evGW0 gives layered Cs3Sb2I9 (geometry: r2SCAN-rVV10) a computed band gap of 2.5 eV. Measurements on Cs3Sb2I9 (P-3m1) find a band gap of 2.05 eV (layered perovskite).
OFR2 gives SnCdP2 chalcopyrite a longitudinal sound velocity of 4.67 km/s, a vT of 2.47 km/s and a Debye characteristic temperature of 278 K. When it is measured, the Debye temperature is 264 K (chalcopyrite).
revPBE+D3 gives Lu5Si3 (space group P63/mcm, no. 193) an E_f of -0.8 eV/atom.
r2SCAN+D3 predicts that L12 AlZr3 has a cell length a of 4.351 Å. In experiments on it, a = 4.381 Å (L1_2).
r2SCAN0 gives ceria (CeO2) an atomic volume of 13 Å³/atom. In the lab, it shows a volume of 13.20 Å³/atom (diffraction).
r2SCAN+D4 gives α-Sr3P2O8 (space group R-3m, no. 166) a bulk modulus B of 100 GPa. Measurements on it find a bulk modulus of 89.5 GPa (powder, room-temperature synchrotron XRD in multianvil press to 20 GPa).
LAK gives SrB6 (space group Pm-3m, no. 221) a cell length a of 4.205 Å. Experiment gives it a = 4.2 Å (CaB6 type (D21)).
LC-ωPBE predicts that marcasite-type OsP2 (space group Pnnm) (on the r2SCAN structure) has a computed band gap of 5.6 eV. Measurements on OsP2 (Pnnm) find an optical gap of 1.2 eV (at 300 K, by optical reflectance, on a polycrystal).
MACE-MPA-0 (a learned potential that was trained on PBE), at its own relaxed structure and not DFT's predicts that hexagonal GaPtMn has an E_f of -0.5 eV/atom.
r2SCAN+D3 gives CsCl-type CsI (space group Pm-3m, no. 221) a cell length a of 4.564 Å. Experiment gives it a = 4.57 Å (CsCl type, 298 K).
vdW-DF2 gives Cs2CO3 (space group P21/c, no. 14) a cell length a of 6.310 Å, a lattice parameter b of 10.679 Å, a lattice parameter c of 8.007 Å and an angle between the a and c axes of 96.42 degrees.
DFT-LDA gives cubic Na2S a cell length a of 6.384 Å. In the lab, it shows a = 6.526 Å (antifluorite).
HSEsol gives geikielite (TiMgO3) (remark: without LO-TO splitting) a highest phonon wavenumber at q = 0 (without LO–TO splitting) of 736 cm^-1. In the lab, TiMgO3 (R-3) shows a highest zone-centre phonon of 714 cm⁻¹ (powder, 293 K, Raman spectroscopy).
r2SCANh predicts that KTP-type TlTiO5P has a computed band gap of 3.8 eV.
mTASK predicts that tetragonal CsAuI3 perovskite (space group I4/mmm) (on the r2SCAN+rVV10 structure) has a computed Eg^dir of 0.66 eV. Experiment gives it a band gap of 1.31 eV.
r2SCAN+D4 predicts that α-ZrSi (space group Pnma, no. 62) has a cell length a of 6.989 Å, a lattice parameter b of 3.786 Å and a lattice parameter c of 5.306 Å. In the lab, it shows a = 6.993, b = 3.784, c = 5.3 Å (powder, Debye-Scherrer XRD, on the paper's own axes).
DFT-LDA predicts that MnBaO3 (space group P63mc, no. 186) (remark: of the electrons alone, at long wavelengths) has an index of refraction of 2.61 and a birefringence of 1.11.
r2SCAN0 gives chalcopyrite CuAlS2 (space group I-42d) a modulus of elasticity in shear (isotropic) of 37.6 GPa, an E_iso of 98.4 GPa, a ν (polycrystalline) of 0.308, a second-order elastic constant C11 of 114 GPa, a second-order elastic constant C12 of 66.7 GPa and a second-order elastic constant C13 of 71.5 GPa.
r2SCAN+D3 predicts that marcasite-type OsAs2 has an atomic volume of 17 Å³/atom. In the lab, it shows a volume of 16.82 Å³/atom (diffraction).
r2SCAN+rVV10 predicts that Y3Ga5O12 (space group Ia-3d) has a computed band gap of 4.3 eV. When it is measured, the optical gap is 5.5 eV (295 K, absorption onset).
DFT-LDA predicts that hexagonal CdS (remark: of the electrons alone, at long wavelengths) has an index of refraction of 2.54 and a birefringence of 0.0175. Experimentally, it has a refractive index of 2.506 (greenockite, at 589 nm, anisotropic crystal) and a size of the birefringence of 0.018 (single crystal, at 650 nm).
vdW-DF2 predicts that NaCl has a longitudinal sound velocity of 4.76 km/s, a vT of 2.75 km/s and a Debye characteristic temperature of 318 K. When it is measured, the longitudinal speed of sound is 4.51 km/s (halite), the transverse speed of sound is 2630 m/s, or 2.63 km/s (halite) and the Debye temperature is 320 K (from elastic constants).
revPBE+D3 gives Ga2BaSi2O8 (space group C2/c, no. 15) an atomic volume of 15 Å³/atom. Measurements on it find a volume of 14.66 Å³/atom (diffraction).
r2SCAN+rVV10 gives CsLu7S11 (space group Cmce) an E_f of -2.3 eV/atom.
DFT (PBEsol) predicts that ilmenite-type TiCoO3 has a cell length a of 4.986 Å and a lattice parameter c of 13.818 Å. As measured, it has a = 5.066, c = 13.918 Å (ilmenite type, 298 K, X-ray diffraction).
BLYP predicts that thenardite-type Cd2SiO4 has a cell length a of 6.193 Å, a lattice parameter b of 10.187 Å and a lattice parameter c of 11.987 Å. Measurements on it find a = 6.011 Å (single crystal, single-crystal X-ray diffraction, on the paper's own axes).
PBE0 predicts that epsilon-FeSi (space group P213, no. 198) has a site-resolved spin magnetic moment of Fe of 2.01 μB.
r2SCAN meta-GGA predicts that face-centered cubic Sr has a net magnetization of 0.2 μ_B/atom.
r2SCAN0 gives ZnLi2Ge (space group F-43m, no. 216) a computed Eg^dir of 2.15 eV.
LC-ωPBE predicts that galena (PbS) (geometry: r2SCAN-rVV10) has a computed band gap of 4.7 eV. Experiment gives it a band gap of 0.4 eV (galena).
PBE0 predicts that InGdBa2Te5 (space group Cmc21, no. 36) has an atomic volume of 37 Å³/atom. As measured, InGdBa2Te5 (Cmc21) has a volume of 35.32 Å³/atom (153 K, diffraction).
HSEsol gives GaP a bulk modulus B of 93 GPa. In experiments on it, the bulk modulus is 87.4 GPa (zincblende, EXAFS).